Calculated properties

r²SCAN run on Al5SiP4 in R3m finished: ratio of the second-greatest to the greatest of the three principal plasma energies = 1, share of sunlight that a flat surface absorbs = 72 %, transmittance of daylight through a film 200 nm thick = 30 %, plasmonic quality −ε1/ε2 at 555 nm = 0.00, reflectance at 555 nm = 19 %, contrast of the reflectance between polarisations at 555 nm = 11 points
r²SCAN run on In3SiS4 in I-43m, (310)-oriented surface (remark: perhaps lowered by a distortion) finished: surface energy = 0.04 J/m²
r2SCAN+U run on ordered K0.5Na0.5NiO2 in C2/m finished: largest atomic moment = 1.01 μB, magnetisation = 0.00 T, lead of parallel spins over the best other order = -5 meV per magnetic atom
ensemble Monte Carlo (on r2SCAN's valleys corrected by HSE06) run on YBiO4 in P2/c, bands: hse06, direction: fastest, kelvin: 300, field: 300, length: 50 finished: maximum drift velocity of electrons = 1.79 10⁷ cm/s, field at which electrons reach 90% of their maximum velocity = 290 kV/cm, drift velocity of electrons at 300 kV/cm = 1.64 10⁷ cm/s, mean energy of electrons at 300 kV/cm = 0.152 eV, mean velocity of electrons over their first 50 nm at 300 kV/cm = 1.60 10⁷ cm/s, electron mobility along the field by Monte Carlo = 120 cm²/(V s)
r2SCAN+rVV10 run on SnPb3Ge4Te8 in R3m (remark: without LO-TO splitting) finished: highest zone-center phonon frequency = 151 cm⁻¹
r²SCAN run on Al6Ga6MgTb4 in Im-3m finished: shear modulus = 43 GPa, Young's modulus = 109 GPa
HSE06 run on ordered GeSe0.5S0.5 in P21/m finished: theoretical least direct gap = 1.57 eV [lab value: GeSe0.5S0.5 (alloy, Pnma): smallest direct gap 1.38 eV (polarised absorption and photoreflectance)]
Boltzmann equation in r2SCAN+U run on CuO in P42/m, temperature: 300 finished: mean width of the phonons, as a share of their frequency, at 300 K by the Boltzmann equation in r2SCAN+U = 0.92 %, share of the lattice thermal conductivity that is tunnelling between modes at 300 K by the Boltzmann equation in r2SCAN+U = 1.61 %
derived from displacements and Berry phases for the dielectric response (r2SCAN) run on Gd2O3 in Pnma finished: mean frequency of the polar vibrations = 201 cm⁻¹
r²SCAN run on ScRbO2 in P63/mmc finished: shear modulus = 63 GPa, Young's modulus = 158 GPa
r²SCAN run on PtBe2S3 in P-4m2 finished: lattice thermal conductivity along a at 300 K by the Boltzmann equation in r2SCAN = 61.26 W/(m K), lattice thermal conductivity along b at 300 K by the Boltzmann equation in r2SCAN = 61.26 W/(m K), lattice thermal conductivity along c at 300 K by the Boltzmann equation in r2SCAN = 11.08 W/(m K), free path beyond which half of the heat is carried at 300 K by the Boltzmann equation in r2SCAN = 116.1 nm, mean lattice thermal conductivity with one isotope of each element at 300 K by the Boltzmann equation in r2SCAN = 46.47 W/(m K), share of the heat-carrying phonons' scattering that is by four-phonon collisions at 300 K by the Boltzmann equation in r2SCAN = 4.5 %
r²SCAN run on Sn2La5O12 in C2/m finished: net magnetic moment = 0.05 μB per atom
r²SCAN run on MgOs2O6 in P42/mnm finished: volume = 10.8 Å³ per atom
r2SCAN+D4 run on NbSI2 in C2 finished: net magnetic moment = 0.00 μB per atom
r2SCAN+U run on HfMnO3 in R-3 finished: largest atomic moment = 4.23 μB, magnetisation = 0.00 T, lead of parallel spins over the best other order = -12 meV per magnetic atom
r2SCAN, with HSE06's ε∞ run on Ru2SrO6 in P-31m finished: highest vibration at Γ, with the longitudinal shift = 709 cm⁻¹, largest principal refractive index = 2.80
r²SCAN run on Bi3PbTl4 in P4/mmm finished: volume = 31.4 Å³ per atom
r2SCAN+rVV10 run on NbTlO2Br2 in Amm2 finished: shear modulus = 20 GPa, Young's modulus = 54 GPa
linear response in r2SCAN run on CrB-type VB in Cmcm, spin-orbit: if heavy finished: electron-phonon coupling λ = 0.20
r2SCAN+rVV10 run on ilmenite-type SnZnO3 in R-3, (0001)-oriented surface finished: surface energy = 0.77 J/m²
r2SCAN+U run on Mn2La2O7 in Fd-3m finished: bulk modulus = 177 GPa
HSE06, on the structure from r2SCAN+U run on LiNbO3-type ScFeO3 in R3c finished: electronic permittivity = 4.93
r2SCAN+rVV10 run on Hg3As4O8 in P21/c finished: density = 6.74 g/cm³, energy above competing phases = 77 meV/atom
r2SCAN+rVV10 run on PrSiS3 in P21/c finished: shear modulus = 28 GPa, Young's modulus = 71 GPa